{"formula": "monoclinic Mg2GeSiO6", "sg": "#9", "case": "(010) plane strained biaxially by -1.2%", "xc": "SevenNet-0 (machine-learned potential)", "volume [Å³ per atom]": 11}
{"formula": "Sr3MnTaO7", "sg": "Aea2", "xc": "PBE+U", "volume [Å³ per atom]": 14}
{"formula": "MgAs2O5", "sg": "Cmcm", "xc": "PW91", "volume [Å³ per atom]": 13}
{"formula": "monoclinic SnSiO4", "sg": "#9", "case": "[100] axis strained uniaxially by -1.5%", "xc": "GGA-PBE", "volume [Å³ per atom]": 22}
{"formula": "high-temperature clinoenstatite (magnesium metasilicate)", "sg": "#15", "xc": "MACE-MPA-0 (machine-learned potential)", "volume [Å³ per atom]": 11, "expt.": "MgSiO3 (Pbca): volume = 10.40 Å³/atom (diffraction)"}
{"formula": "Ba2CaMoO6", "sg": "Fm-3m", "xc": "SevenNet-0 (machine-learned potential)", "volume [Å³ per atom]": 15, "expt.": "volume = 14.71 Å³/atom (diffraction)"}
{"formula": "orthorhombic Mn2AlGa2", "sg": "#65", "xc": "MACE-MPA-0 (machine-learned potential)", "volume [Å³ per atom]": 14}
{"formula": "YMn2O4", "sg": "I41/a", "xc": "GGA-PBE", "remark": "not the ground state", "volume [Å³ per atom]": 11}
{"formula": "tetragonal LiFeF4", "sg": "#141", "case": "under 7.5 GPa pressure", "xc": "SevenNet-0 (machine-learned potential)", "remark": "not the ground state", "volume [Å³ per atom]": 11}
{"formula": "cubic CsF (cesium fluoride)", "sg": "#216", "xc": "PBE+SOC", "volume [Å³ per atom]": 36, "expt.": "CsF (Fm-3m): volume = 27.11 Å³/atom (diffraction)"}
{"formula": "hexagonal TiSiC2", "sg": "#186", "xc": "GGA-PBE", "volume [Å³ per atom]": 12}
{"formula": "monoclinic WReS4", "sg": "#11", "xc": "rev-vdW-DF2", "volume [Å³ per atom]": 18}
{"formula": "trigonal Mg2STe", "sg": "#156", "case": "(0001) plane strained biaxially by -1%", "xc": "GGA-PBEsol", "volume [Å³ per atom]": 27}
{"formula": "hexagonal AgInSn2", "sg": "#187", "case": "[11-20] axis strained uniaxially by -1%", "xc": "GGA-PBEsol", "volume [Å³ per atom]": 25}
{"formula": "hexagonal BaLi9Co2", "sg": "#191", "xc": "MACE-MPA-0 (machine-learned potential)", "volume [Å³ per atom]": 19}
{"formula": "monoclinic TaNb2AsO10", "sg": "#6", "case": "under 4 GPa pressure", "xc": "r2SCAN meta-GGA", "volume [Å³ per atom]": 13}
{"formula": "tetragonal CdPbS2", "sg": "#123", "case": "under 6 GPa pressure", "xc": "PET-MAD-S 1.6 (machine-learned potential)", "volume [Å³ per atom]": 22}
{"formula": "trigonal MgZnO2", "sg": "#156", "case": "P3m1 configuration, 50% heteroatomic pairs", "xc": "optB88-vdW", "volume [Å³ per atom]": 12}
{"formula": "M'-yttrium tantalate", "sg": "#13", "case": "under 5 GPa pressure", "xc": "GGA-PBE", "volume [Å³ per atom]": 12, "expt.": "YTaO4 (P2/c) at ambient pressure: volume = 12.21 Å³/atom (diffraction)"}
{"formula": "AlB5As6", "sg": "P-6m2", "xc": "SevenNet-l3i5+D3(BJ) (machine-learned potential)", "volume [Å³ per atom]": 19}
{"formula": "tetragonal Sc2In3GaN6", "sg": "#99", "xc": "SevenNet-0 (machine-learned potential)", "volume [Å³ per atom]": 12}
{"formula": "orthorhombic GdRuB4", "sg": "#55", "xc": "PBE+U", "volume [Å³ per atom]": 10}
{"formula": "trigonal Pb3CGe2", "sg": "#156", "xc": "GGA-PBE", "volume [Å³ per atom]": 29}
{"formula": "trigonal YLuO3", "sg": "#156", "case": "P3m1 configuration, 50% heteroatomic pairs", "xc": "GGA-PBE", "volume [Å³ per atom]": 13}
{"formula": "InGaY2N4", "sg": "P-42m", "case": "-1.5% biaxial strain in the (100) plane", "xc": "SevenNet-0+D3(BJ) (machine-learned potential)", "volume [Å³ per atom]": 16}
{"formula": "rhombohedral GeSi3C4", "sg": "#160", "xc": "GGA-PBEsol", "volume [Å³ per atom]": 11}
{"formula": "T′-Pr2CuO4", "sg": "I4/mmm", "case": "+2.4% biaxial strain in the (001) plane", "xc": "PET-OMat-S (machine-learned potential)", "volume [Å³ per atom]": 15, "expt.": "unstrained Pr2CuO4 (I4/mmm): volume = 13.69 Å³/atom (diffraction)"}
{"formula": "hexagonal ZrMoN2", "sg": "#187", "xc": "PET-MAD-S 1.6 (machine-learned potential)", "volume [Å³ per atom]": 11}
{"formula": "cubic NbAl2", "sg": "#225", "xc": "GGA-PBE", "volume [Å³ per atom]": 20}
{"formula": "vacancy-ordered double perovskite cesium tin(IV) chloride", "case": "(001) plane strained biaxially by +1.5%", "xc": "r2SCAN meta-GGA", "volume [Å³ per atom]": 32, "expt.": "unstrained Cs2SnCl6 (Fm-3m): volume = 30.77 Å³/atom (diffraction)"}
{"formula": "monoclinic YNbO4 (yttrium niobate)", "sg": "#14", "xc": "PET-OMat-S (machine-learned potential)", "volume [Å³ per atom]": 14, "expt.": "YNbO4 (C2/c): volume = 12.22 Å³/atom (diffraction)"}
{"formula": "rhombohedral In4P2AsSb", "sg": "#160", "xc": "SevenNet-l3i5 (machine-learned potential)", "volume [Å³ per atom]": 30}